{"compound": "chalcopyrite AgGaS2", "space_group": "I-42d, tetragonal", "system": "(001) plane strained biaxially by -2%", "method": "GGA-PBE", "(001) out-of-plane strain [%]": 2.768}
{"compound": "In4Ga2P3As3", "space_group": "Cm, monoclinic", "system": "(001) plane strained biaxially by +3%", "method": "PET-OMat-S+D3(BJ) (machine-learned potential)", "average volume per atom [Å³ per atom]": 26}
{"compound": "SnPtS4", "space_group": "P-3m1, trigonal", "method": "PBE+D3(BJ)", "directionally averaged hole effective mass (harmonic mean) [m0]": 1.411, "G_Hill [GPa]": 29.17, "E_VRH [GPa]": 72.14, "second-order elastic constant C11 [GPa]": 165.8, "second-order elastic constant C12 [GPa]": 47.81}
{"compound": "CoNi3Ge2Si2", "space_group": "Pm, monoclinic", "system": "(001) plane strained biaxially by +1.5%", "method": "AM05", "average DOS within approximately ±0.2 eV of the Fermi level [states/eV per atom]": 0.301, "strain energy [meV/atom]": 5.067, "average in-plane normal stress (+ tensile, − compressive) [GPa]": 4.225}
{"compound": "CoFe7N2", "space_group": "P4/mmm, tetragonal", "method": "GGA-PBE", "total magnetic moment per atom [Bohr magnetons per atom]": 1.9}
{"compound": "bcc Na", "method": "GGA-PBEsol", "average DOS within approximately ±0.2 eV of the Fermi level [states/eV per atom]": 0.449, "average Fermi velocity [10⁵ m/s]": 10.93, "G_Hill [GPa]": 2.79, "E_VRH [GPa]": 7.50, "second-order elastic constant C11 [GPa]": 8.81, "second-order elastic constant C12 [GPa]": 7.48, "measured": "shear modulus = 2.53 GPa, Young's modulus = 6.8 GPa (bcc, 298 K), C11 = 7 GPa (bcc, single crystal, 298 K), C12 = 6.1 GPa (single crystal, 300 K)"}
{"compound": "GeS2", "space_group": "Pa-3", "method": "HSE", "calculated energy gap [eV]": 0.0, "measured": "GeS2 (phase not stated): band gap = 3.4 eV"}
{"compound": "TaRuRhCo", "space_group": "Pmmm, orthorhombic", "system": "-1.5% strain applied along the [010] axis", "method": "GGA-PBEsol", "lattice parameter a [Å]": 3.765, "b [Å]": 3.714, "c [Å]": 3.825, "volumetric mass density [g/cc]": 13.78, "mean distance to the closest neighbouring atom [Å]": 2.644, "shortest Ta–neighbor distance in the first coordination shell [Å]": 2.644}
{"compound": "Mn6AuZnN2", "space_group": "P4/mmm", "method": "SevenNet-0 (machine-learned potential)", "formation energy per atom [eV per atom]": -0.2}
{"compound": "vacancy-ordered double perovskite Cs2SnCl6", "space_group": "Fm-3m", "system": "-0.75% biaxial strain in the (001) plane", "method": "PBEsol+D3(BJ)", "calculated Eg (direct) [eV]": 2.528, "measured": "unstrained Cs2SnCl6 (Fm-3m): optical gap = 4.89 eV (powder, diffuse reflectance)"}
{"compound": "Hg4Te3Se", "space_group": "P-43m", "method": "GGA-PBE", "remark": "doubtful", "average volume per atom [Å³ per atom]": 35}
{"compound": "18H-SiC", "method": "PET-MAD-S 1.6 (machine-learned potential)", "average volume per atom [Å³ per atom]": 10, "measured": "SiC (27-layer polytype, R3m): volume = 10.34 Å³/atom (diffraction)"}
{"compound": "Ga3TeSeS", "system": "free-standing 2D crystal", "method": "rSCAN", "calculated Eg (direct) [eV]": 2.177}
{"compound": "CoRhNi2Cu2", "space_group": "Pmm2, orthorhombic", "method": "GGA-PBEsol", "formation energy per atom [eV per atom]": 0.1}
{"compound": "Cd2SnGeO6", "space_group": "R3", "system": "+0.5% biaxial strain in the (0001) plane", "method": "GGA-PBE", "lattice parameter a [Å]": 5.511, "c [Å]": 13.61, "volumetric mass density [g/cc]": 7.127, "mean distance to the closest neighbouring atom [Å]": 2.018, "shortest Ge–neighbor distance in the first coordination shell [Å]": 1.929, "longest Ge bond length in the first coordination shell [Å]": 1.973}
{"compound": "Ti3Pt3Ge2Si", "space_group": "P3m1, trigonal", "system": "(0001) plane strained biaxially by +0.5%", "method": "PET-OMat-S (machine-learned potential)", "average volume per atom [Å³ per atom]": 18}
{"compound": "Nb2MoReS8", "space_group": "Pmm2, orthorhombic", "system": "+1.6% strain applied along the [100] axis", "method": "PBE+D3(BJ)", "average volume per atom [Å³ per atom]": 18}
{"compound": "CrMoO6", "space_group": "P4mm, tetragonal", "method": "rSCAN", "calculated energy gap [eV]": 0.0}
{"compound": "Ge3Si3N8", "space_group": "C2, monoclinic", "method": "GGA-PBEsol", "formation energy per atom [eV per atom]": -0.6}
{"compound": "TiAs", "space_group": "Fm-3m, cubic", "method": "WC", "average volume per atom [Å³ per atom]": 17}
{"compound": "Ge3C", "space_group": "P3m1, trigonal", "method": "r2SCAN+rVV10", "formation energy per atom [eV per atom]": 0.6}
{"compound": "TaNbN2", "space_group": "Fdd2, orthorhombic", "method": "MACE-MPA-0 (machine-learned potential)", "transverse sound velocity vt of the polycrystalline aggregate [km/s]": 3.910, "elastic-constant Debye temperature TD [K]": 586.4}
{"compound": "zinc-blende SnGe", "method": "r²SCAN", "bulk modulus B0 [GPa]": 56}
{"compound": "TiIr3O8", "space_group": "Cmmm, orthorhombic", "method": "SevenNet-0 (machine-learned potential)", "min. optical phonon freq. at Γ (imag. as negative) [cm⁻¹]": 109.0}